SmCrO₃ (samarium orthochromite) (space group Pnma) by revTPSS (remark: in its own antiferromagnetic order; 4f moments left out) → net spin moment 0.00 μB per atom
V₆O₁₃ (hexavanadium tridecaoxide) (space group C2/m) by AM05 (remark: in its own antiferromagnetic order) → net spin moment 0.00 μB per atom
B20 FeGe (space group P213) by rev-vdW-DF2 → net spin moment 0.52 μB per atom [experiment: saturation moment per atom = 0.5 μB (cubic B20)]
cubic Laves phase ScNi₂ by DFT-LDA → net spin moment 0.00 μB per atom
A15-type V₃Ge by GGA-PBEsol → net spin moment 0.00 μB per atom
EuIn2As2 (space group P63/mmc) by PBE0 → net spin moment 1.40 μB per atom [experiment: saturation moment per atom = 1.4 μB (hexagonal, single crystal, in a saturating field, 5 K, SQUID magnetisation)]
Ce₃Ga₃Ge₂O₁₀S₃ (space group P-62c) by rVV10 → net spin moment 0.14 μB per atom
GdPdBi (space group F-43m) by vdW-DF-cx (remark: in its own antiferromagnetic order) → net spin moment 0.00 μB per atom
Mo2N (space group I41/amd) by r2SCAN meta-GGA → net spin moment 0.00 μB per atom
NaVSi₂O₆ (space group C2/c) by revPBE (remark: in its own antiferromagnetic order) → net spin moment 0.00 μB per atom
BaMn₂P₂ (space group I4/mmm) by rev-vdW-DF2 → net spin moment 0.57 μB per atom
HoIr (space group Pm-3m) by AM05 (remark: 4f moments left out) → net spin moment 0.00 μB per atom
spinel mercury chromium selenide by r2SCAN meta-GGA → net spin moment 0.86 μB per atom [experiment: saturation moment per atom = 0.806 μB (spinel)]
vaesite (nickel disulphide) by MS2 (remark: in its own antiferromagnetic order) → net spin moment 0.00 μB per atom
double perovskite Cs2NaFeCl6 (space group Fm-3m) by HSEsol (remark: in its own antiferromagnetic order) → net spin moment 0.00 μB per atom
MnNi (space group P4/mmm) by MS2 (remark: in its own antiferromagnetic order) → net spin moment 0.00 μB per atom